1. CuBrCl, 2D sheet: PBE (remark: doubtful) work function 6.4 eV
2. BaSrMgTeO6 (F-43m): PBE+D3(BJ) hole effective mass mh* harmonically averaged over directions 1.129 m₀
3. AuAg9In2 (Cmmm, no. 65), -1.6% uniaxial strain along [100]: PBEsol volume 17 Å³/atom
4. AgCuHgI4 (P222, no. 16), +1.6% biaxial strain in the (100) plane: SevenNet-l3i5 (machine-learned potential) lowest q = 0 optical phonon frequency ν_opt (minus sign if imaginary) 27.37 cm^-1
5. zirconium silicate (ZrSiO4) (F-43m, no. 216): HSE06@PBE computed lowest direct bandgap 6.480 eV
6. gallium nitride (GaN), at 16 GPa: HSE06@PBE computed lowest direct bandgap 3.805 eV [measured: GaN (P63mc) at ambient pressure: band gap = 3.39 eV (bulk)]
7. ruthenium diselenide (RuSe2) (Pnnm, no. 58), -2.4% uniaxial strain along [010], other dimensions held: PBE computed VBM–CBM gap 0.7 eV [measured: unstrained RuSe2 (Pa-3): band gap = 0.9 eV]
8. manganese telluride (MnTe) (P63/mmc, no. 194): PBE ⟨vF⟩ 3.415 10⁵ m/s, highest spin moment of any atom 3.817 μ_B [measured: ordered moment = 4.62 μB (for Mn, at 2 K, by neutron diffraction, on a single crystal)]
9. beta-cristobalite-type germanium dioxide (I-42d, no. 122): PBEsol lowest q = 0 optical phonon frequency ν_opt (minus sign if imaginary) 140.3 cm^-1, average high-frequency dielectric constant 2.792, directionally averaged long-wavelength refractive index 1.671, refractive index difference ne − no 0.012 [measured: GeO2 (P42/mnm): electronic permittivity = 4.4 (along c); GeO2 (amorphous): refractive index = 1.607 (at 589 nm); GeO2 (hexagonal, P3121): size of the birefringence = 0.04]
10. Y2NAs (P3m1): PBEsol volume 24 Å³/atom
11. MgZn2N2 (P-3m1, no. 164): PBE+D3 (remark: doubtful: it includes the strain energy of another functional's geometry) ΔHf -0.2 eV atom⁻¹
12. tantalum diselenide (TaSe2) (C2/m, no. 12): PBE+D3(BJ) volume 21 Å³/atom [measured: TaSe2 (P63/mmc): volume = 21.67 Å³/atom (diffraction)]
13. Mg2ZnO3 (P-3m1), -0.8% uniaxial strain along [1-100]: r2SCAN computed VBM–CBM gap 3.9 eV
14. TaWCo6 (P-6m2, no. 187), -1% uniaxial strain along [0001]: PBEsol volume 11 Å³/atom
15. ZrTaCN (R3m): PBE electronic density of states near the Fermi level (within about 0.2 eV) 0.306 states/eV per atom, ⟨vF⟩ 7.377 10⁵ m/s
16. Ti2Mo2CN3 (Imm2, no. 44), +4.5% shear strain between [001] and [100]: PBEsol average nearest-neighbour interatomic distance 2.117 Å, shortest N–X distance (X in the first shell) 2.107 Å, distance from N to its farthest first-shell neighbor 2.198 Å
17. triiron aluminide (Fe3Al) (Pm-3m, no. 221), at 12 GPa: MEAM (force field) volume 11 Å³/atom
18. LaBiAl2O6 (P4/mmm, no. 123): PBEsol lowest q = 0 optical phonon frequency ν_opt (minus sign if imaginary) -126.5 cm^-1
19. ScInN2 (P4/mmm), +1.2% uniaxial strain along [110]: LDA volume 12 Å³/atom
20. Li4Cu3FeF12 (P-1, no. 2): PBE+U ΔHf -2.5 eV atom⁻¹
21. LiSnTeSe (R3m): PBE electronic density of states near the Fermi level (within about 0.2 eV) 0.329 states/eV per atom, ⟨vF⟩ 6.090 10⁵ m/s
22. HfZr2O6 (C2, no. 5): PW91 (remark: doubtful) hole effective mass mh* harmonically averaged over directions 2.180 m₀
23. Na2Te (P63/mmc): PBE volume 28 Å³/atom [measured: Na2Te (Fm-3m): volume = 32.42 Å³/atom (diffraction)]
24. hexagonal-diamond germanium: AM05 (remark: doubtful) elastic stiffness c44 36.92 GPa, Voigt-Reuss-Hill Poisson ratio ν_VRH 0.213, theoretical Vickers hardness (Hv, empirical model) 7.030 GPa, longitudinal wave velocity of the polycrystalline aggregate 4.954 km/s, polycrystalline shear wave velocity 2.993 km/s, Debye temperature ΘD from the average sound velocity 345.4 K [measured: Ge (Fd-3m): Poisson's ratio = 0.27 (298 K), microindentation hardness = 7.8 GPa, longitudinal speed of sound = 5400 m/s; Ge (cubic, Fd-3m): transverse speed of sound = 3.2 km/s; Ge (phase not stated): Debye temperature = 374 K (low-temperature value)]
25. InGa2B2As5 (I-4m2): PET-MAD-S 1.6 (machine-learned potential) bulk modulus B0 82 GPa
26. MnFeF4 (Cmmm, no. 65): PET-OMat-S (machine-learned potential) (remark: without LO-TO splitting) highest-frequency Γ mode without LO–TO splitting 459 cm^-1
27. neodymium antimonide (NdSb) (I4/mmm, no. 139): PBEsol electronic density of states near the Fermi level (within about 0.4 eV) 2.777 states/eV per atom, highest spin moment of any atom 3.004 μ_B [measured: NdSb (antiferromagnetic phase of rock salt structure, Fm-3m): ordered moment = 2.9 μB (for Nd)]
28. Ge2C3 (R-3m, no. 166): r2SCAN density 5.623 g/cc, average nearest-neighbour interatomic distance 1.788 Å, lattice parameter a 2.621 Å, c lattice constant 54.00 Å, average C-site bond length (4 nearest neighbors) 1.667 Å
29. CuTe2Cl, 2D sheet, +3.6% biaxial strain in its plane: PBE computed lowest direct bandgap 1.100 eV
30. Pt2Hg2O7 (Fd-3m, no. 227), -1% uniaxial strain along [001]: PBE volume 12 Å³/atom
31. In4NAs3 (R3m, no. 160), -2.4% biaxial strain in the (10-10) plane: PBE electronic density of states near the Fermi level (within about 0.2 eV) 0.076 states/eV per atom
32. Au7Cu (C2/m, no. 12), +3% biaxial strain in the (100) plane, other dimensions held: PBEsol mean in-plane stress σ∥ (positive = tensile) 8.863 GPa